Calculated properties

crystal  space group  system  theory  result  observed
SnSi4C2Ge3  Cm  +2% uniaxial strain along [001]  PBE  theoretical electronic band gap 0.00 eV  -
YNi2Si2  I4/mmm  -  PBEsol  density 5.985 g/cm3; average nearest-neighbor distance 2.429 Å; unit-cell parameter a 3.926 Å; cell length c 9.449 Å; average distance from the Y site to its 16 nearest neighbors 3.049 Å  a = 3.955, c = 9.568 Å (powder, X-ray diffraction)
Ru2CoNiAl4  R-3m, #166  -  PET-OMat-S (machine-learned potential)  volume per atom 12.7 A^3/atom  -
MnFeNi2  Pmmm  -  r2SCAN  magnetization M 0.00 Bohr magnetons per atom  -